[HSE06] Ba2H3Br [P-3m1]: calculated E_gap = 3.12 eV
[HSE06] Ti2Ni4ZnAl [P-3m1], on the lattice of Hf2Ni4ZnAl: calculated E_gap = 0.00 eV
[rSCAN] GeSi2 [P-3m1], biaxial ε∥ = -1.2%, (0001) plane: calculated E_gap = 0.32 eV
[HSE06] Cu6SnMoS8 [F-43m], +1.8% shear strain between [110] and [001]: calculated E_gap = 1.74 eV
[GW (G₀W₀@r2SCAN)] alpha-zinc phosphide [P42/nmc], biaxial ε∥ = -1%, (001) plane: calculated E_gap = 0.97 eV; vs lab value: unstrained Zn3P2 (P42/nmc): band gap = 1.51 eV (300 K)
[GGA-PBEsol] Ti4SnC2Se [P-6m2], under 10 GPa: calculated E_gap = 0.00 eV
[HSE06+D3(BJ)] ScHSSe [Cmc21], biaxial ε∥ = +3%, (010) plane: calculated E_gap = 2.07 eV
[MN15-L] Li4CdN2 [C2/m], biaxial ε∥ = +2.4%, (0001) plane: calculated E_gap = 1.01 eV
[GGA-PBEsol] Zr6N [P-31m], under uniaxial strain of -1% in the [11-20] direction: calculated E_gap = 0.00 eV
[HSE06+D3(BJ)] Pd2GeS6 [C2/m]: calculated E_gap = 1.04 eV
[HSE06] HfMoZr4N6 [Pm], +2.4% uniaxial deformation along [001], cell otherwise fixed: calculated E_gap = 0.00 eV
[LDA] Ru5Pt4Mn [P4/mmm], fixed Fe5Pt4Mn cell: calculated E_gap = 0.00 eV
[rVV10] Hf4NbN4 [I4/m]: calculated E_gap = 0.00 eV
[DSH] Ba2In2O5 [Ima2], +2% uniaxial strain along [010]: calculated E_gap = 3.12 eV; vs lab value: Ba2In2O5 (Ima2): optical gap = 2.94 eV (at an unstated temperature, by diffuse reflectance spectroscopy, on a polycrystal)
[WC] TiTcPtAl [F-43m] (remark: doubtful: the gap is so narrow that the bands may be crossed or inverted): calculated E_gap = 0.06 eV
[HLE17] CsMnO2 [Fd-3m]: calculated E_gap = 0.00 eV
[HSE06] Ga5N2As3 [R3m]: calculated E_gap = 0.00 eV
[GGA-PBEsol] Ca5Ga2P4 [Cmce], under 8 GPa: calculated E_gap = 0.00 eV
[GGA-PBEsol] Ta2Cr [I4/mmm], +0.5% uniaxial strain along [110]: calculated E_gap = 0.00 eV
[GGA-PBEsol] AgTmSe2 [R-3m], on the lattice of NaTmSe2: calculated E_gap = 0.00 eV
[HSE06] Ag3VS3Te [R3m]: calculated E_gap = 1.59 eV
[HSE06] Pb3Sn2SSe4 [R3m], biaxial ε∥ = -3%, (0001) plane: calculated E_gap = 0.00 eV
[GGA-PBEsol] Au3Ag4Cu2Sn3 [P3m1]: calculated E_gap = 0.00 eV
[BEEF-vdW] tetragonal ZnV2O4, biaxial ε∥ = +1%, (100) plane: calculated E_gap = 0.00 eV
[HSE06] Pd4AuCuSn4 [Pm], +3.6% uniaxial strain along [010]: calculated E_gap = 0.00 eV
[HSE12s] Co3Ga2SnGe [C2/c], spin-unpolarized: calculated E_gap = 0.00 eV
[mBJ] Au2GeSe3 [Cmc21], under biaxial strain of +1.5% in the (100) plane, other dimensions fixed: calculated E_gap = 1.24 eV
[r²SCAN] Na2AgTlF6 [R3], under 2.5 GPa: calculated E_gap = 1.13 eV
[PBEsol+SOC] BaIrGeO6 [P312]: calculated E_gap = 0.00 eV
[HSE06] Pb5Ge4Si7 [Pm], fixed Sn5Ge4Si7 cell: calculated E_gap = 0.00 eV
[GGA-PBEsol] Ba2LaTaO6 [R-3], biaxial ε∥ = -1.5%, (11-20) plane (remark: doubtful: the cells may differ in a second way, such as a distortion that only some of them made, so their differences needn't come from the stated change): calculated E_gap = 3.57 eV
[HSE06] Ca2NiPdO6 [R3]: calculated E_gap = 2.74 eV